Calculated properties

Compound & Space group & Case & Functional & Remark & Result & experimental value \\
\hline
cubic BaSrAgBi & #216 & at a pressure of 2 GPa & r²SCAN & - & volume 33 Å^3/atom & - \\
tetragonal MgScGe$_{2}$ & #123 & - & r2SCAN+D3(BJ)-ATM & - & volume 18 Å^3/atom & - \\
orthorhombic HfTi$_{2}$Au$_{2}$NiAl$_{3}$ & #38 & - & r²SCAN & doubtful & electron-phonon mass enhancement parameter λ 0.424; 300 K electron mean free path 2.641 nm & - \\
orthorhombic GaAl$_{5}$P$_{3}$Sb$_{3}$ & #25 & - & PBEsol & - & elastic Debye temperature θ$_{D}$ 353.3 K & - \\
tetragonal Hf$_{4}$PtCu & #123 & - & PBEsol & - & formation energy per atom -0.4 eV per atom & - \\
trigonal Al$_{3}$PSb$_{2}$ & #156 & at a pressure of 3 GPa & r2SCAN0 & - & calculated band gap 2.0 eV & - \\
hexagonal Nb$_{4}$B$_{2}$SnSe & #187 & - & MACE-MPA-0 (machine-learned potential) & - & elastic tensor component C$_{44}$ 84.51 GPa; Poisson's ratio from the Hill-averaged bulk and shear moduli 0.263; longitudinal sound speed in the polycrystalline material 5.671 km s⁻¹; v$_{t}$ (polycrystal) 3.217 km s⁻¹; elastic Debye temperature θ$_{D}$ 425.1 K & - \\
orthorhombic Ba$_{2}$Mg$_{2}$SeS$_{3}$ & #25 & - & r²SCAN & - & effective mass of electrons 0.47 m_0 & - \\
NiAs-type IrSn & - & - & HSE06 & - & volume 19 Å^3/atom & volume = 19.05 Å³/atom (diffraction) \\
orthorhombic Rb$_{2}$PdF$_{3}$Br & #38 & - & SevenNet-0 (machine-learned potential) & - & lowest zone-center optical phonon frequency (negative if imaginary) 38.79 cm-1 & - \\
tetragonal Mg$_{2}$Sc$_{2}$Ni & #139 & (001) plane strained biaxially by +2%, remaining dimensions unchanged & rSCAN & - & calculated band gap 0.0 eV & - \\
2H-ScCuO2 & P63/mmc & +3.38% shear strain between [0001] and [11-20] & PBEsol & - & lowest zone-center optical phonon frequency (negative if imaginary) 47.28 cm-1 & - \\